When Na2Be4(B2O5)(BO3)2 (P1) is calculated with rev-vdW-DF2, the cell volume per atom is 9.7 A^3/atom.

Experiment gives B3Cd4GdO10 (Cm) a volume of 12.04 Å³/atom (293 K, diffraction). When B$_3$Cd$_4$GdO$_{10}$ (#8) is calculated with r2SCAN, the cell volume per atom is 12.1 A^3/atom.

As measured, AlCl3 (C2/m) has a formation enthalpy of -705.8 kJ/mol (298 K). When aluminium chloride (#12) is calculated with LDA, the formation enthalpy is -1.78 eV/atom.

We ran rev-vdW-DF2 on beryllium hexaaluminate (#14) and found that its cell length a is 8.976 Å, its unit cell dimension b is 13.906 Å, its c is 9.610 Å and its lattice angle β is 90.02 deg.

As measured, Al (Fm-3m) has a shear modulus of 25 GPa (approximate), a Young's modulus of 70.6 GPa, a Poisson's ratio of 0.34 (pure, soft), a C11 of 106.8 GPa (single crystal, 300 K) and a C12 of 61.3 GPa (fcc). When Al (Fm-3m) is calculated with revTPSS, the rigidity modulus μ of the isotropic aggregate is 36.5 GPa, the Young's modulus of a randomly oriented polycrystal is 96.2 GPa, the polycrystalline Poisson's ratio ν is 0.316, the elastic stiffness coefficient c$_{11}$ is 128 GPa, the elastic stiffness coefficient c$_{12}$ is 66.9 GPa and the elastic stiffness coefficient c$_{13}$ is 66.9 GPa.

Experiment gives TiCoSb (F-43m) a Young's modulus of 196 GPa (half-Heusler, polycrystal, spark plasma sintered, PEM). We ran PBE+U on half-Heusler titanium cobalt antimonide (#216) and found that its rigidity modulus μ of the isotropic aggregate is 76.7 GPa, its Young's modulus of a randomly oriented polycrystal is 195 GPa, its polycrystalline Poisson's ratio ν is 0.273, its elastic stiffness coefficient c$_{11}$ is 260 GPa, its elastic stiffness coefficient c$_{12}$ is 84.5 GPa and its elastic stiffness coefficient c$_{13}$ is 84.5 GPa.

Experimentally, O11Pb2Se2V2 (triclinic) has a band gap of 2.39 eV. When O$_{11}$Pb$_2$Se$_2$V$_2$ (#2) is calculated with revPBE, the calculated band gap is 2.51 eV.

Experimentally, FeF2 (P42/mnm) has a bulk modulus of 100 GPa (rutile, single crystal, 298 K, isothermal, high-pressure X-ray diffraction). We ran PBE0 on rutile-type iron(II) fluoride and found that its bulk modulus K is 104 GPa.